Compound	Space group	System	Functional	Remark	Result	expt.
manganese dioxide	P42nm	under uniaxial strain of +0.5% in the [110] direction	PBE0	-	largest spin moment on one atom 2.536 μB	unstrained MnO2 (P42/mnm): ordered moment 2.34 μB (for Mn)
Ni2GeSi	Cm	-	DFT (LDA)	-	density of states within about 0.4 eV of the Fermi level 0.280 states/eV per atom	-
HZO	Pmn21	-	DFT-PBEsol	-	computed band gap 3.74 eV	-
GeSi11	Cm	-	DFT-r2SCAN	-	shortest distance from Si to its first shell of neighbours 2.344 Å; longest distance from Si to its first shell of neighbours 2.405 Å	-
rutile titanium dioxide	-	sheared by +1.8% between the [110] and [001] axes	DFT-PBEsol	-	mean distance to the nearest neighbour 1.943 Å; shortest distance from Ti to its first shell of neighbours 1.939 Å; longest distance from Ti to its first shell of neighbours 1.979 Å	-
strontium nitride fluoride	R-3m	-	PW91	doubtful: it includes the strain energy of another functional's geometry	formation energy -1.94 eV per atom	-
antifluorite Rb2S	Fm-3m	-1% biaxial strain in the (001) plane	MACE-MPA-0 (machine-learned potential)	-	energy relative to the unstrained cell 0.918 meV/atom; mean in-plane stress, positive in tension -0.375 GPa	-
SbNbTe4	Cmmm	-	DFT-PBEsol	-	volume 32.5 Å³ per atom	-
Sc4Ir7Co	C2/m	uniaxially strained by +2.4% along [001], zero transverse strain	DFT-PBEsol	-	density of states within about 0.4 eV of the Fermi level 0.875 states/eV per atom; energy relative to the unstrained cell 10.73 meV/atom; uniaxial stress, positive in tension 8.725 GPa	-
Zr2Nb3C2N3	R3m	external pressure of 6 GPa	DFT-r2SCAN	-	density of states within about 0.2 eV of the Fermi level 0.321 states/eV per atom	-
HfGe3O8	I4/mmm	on the lattice of HfZr3O8	DFT-PBE	doubtful	density of states within about 0.4 eV of the Fermi level 0.116 states/eV per atom	-
AgAlSSe	Cc	under biaxial strain of +1.5% in the (010) plane, other dimensions fixed	PBEsol+D3(BJ)	-	electron effective mass 0.17 electron masses	-
antiperovskite Cr3PtN	-	+2.4% (111) biaxial strain	DFT-PBE	-	volume 11.6 Å³ per atom	-
Ta2NbSi6	C222	+1.6% biaxial strain in the (100) plane, other dimensions held	DFT-PBE	-	computed band gap 0.00 eV	-
HfMoN2	P-6m2	-0.75% (0001) biaxial strain	DFT-PBEsol	-	density of states within about 0.2 eV of the Fermi level 0.600 states/eV per atom; mean Fermi velocity 2.719 10⁵ m/s; energy relative to the unstrained cell 2.218 meV/atom; mean in-plane stress, positive in tension -3.944 GPa	-
STO	P4mm	-	DFT-HSE06	-	computed smallest direct gap 3.779 eV	SrTiO3 (cubic perovskite, Pm-3m): smallest direct gap 3.77 eV (single crystal, 300 K, spectroscopic ellipsometry)